First-principles data

CaLaSi2H2 in Amm2 by phonons alone in PBEsol, at 300 K => electron MFP at 300 K 8.3 nm
Zr5F16 in P4/nnc by DFT (r2SCAN) => cell volume per atom 11.6 A^3/atom
AlPS4 (aluminum thiophosphate) in P222 by r²SCAN+rVV10 => cell volume per atom 25.2 A^3/atom; vs experiment: volume = 23.99 Å³/atom (diffraction)
Ag3Ba2Ge5 in P-4m2 by DFT (r2SCAN) => enthalpy of formation -0.33 eV atom⁻¹
TaScS4 in C2 by DFT (r2SCAN) => calculated minimum direct energy gap 1.09 eV
K3SbSe4 (potassium tetraselenoantimonate) in I-43m by r²SCAN+rVV10 => wavenumber of the softest optical phonon 58 cm-1, frequency of the highest optical mode at the Γ point (LO–TO splitting included) 253 cm-1, K vibrational wavenumber (in phase with its own images) 118 cm-1
SrLi2SiS4 in I-42m by DFT (r2SCAN) => effective mass of electrons 0.46 m_0
Sb8O11 in Imm2 by hybrid DFT (HSE06) => calculated bandgap 2.63 eV
Ni2Si in Fm-3m by DFT (r2SCAN) => density 6.63 g/cm³, signed distance to the hull of all other phases (positive above) 148 meV/atom, cohesive energy 5.04 eV atom⁻¹, electronic density of states at the Fermi level N(EF) 0.81 per eV per atom; vs experiment: Ni2Si (orthorhombic, Pnma): density = 7.23 g/cm³
La5Mg in R32 by isotropic Eliashberg theory in PBEsol => superconducting Tc within the isotropic approximation to Eliashberg theory 5.5 K
Al(CN2)F in Pmmm by DFT (r2SCAN) => magnetization M 0.00 μB/atom
ZrSc in P-6m2 by DFT (r2SCAN) => magnetization M 0.14 μB/atom
TaCaN2 in R-3m by anisotropic Eliashberg theory in r²SCAN => anisotropic Eliashberg Tc (r2SCAN) 16.6 K
Na3TcO2N2 in Fmm2 by an optimally tuned hybrid (PBE-based, with a spin-orbit correction) => calculated Eg,dir − Eg,fund (OT hybrid functional) 0.00 eV
CoPdBe2 in P4/mmm by DFT (r2SCAN) => cell volume per atom 9.8 A^3/atom
Rb2N3Br in I4/mmm by DFT (PBEsol) => enthalpy of formation -0.70 eV atom⁻¹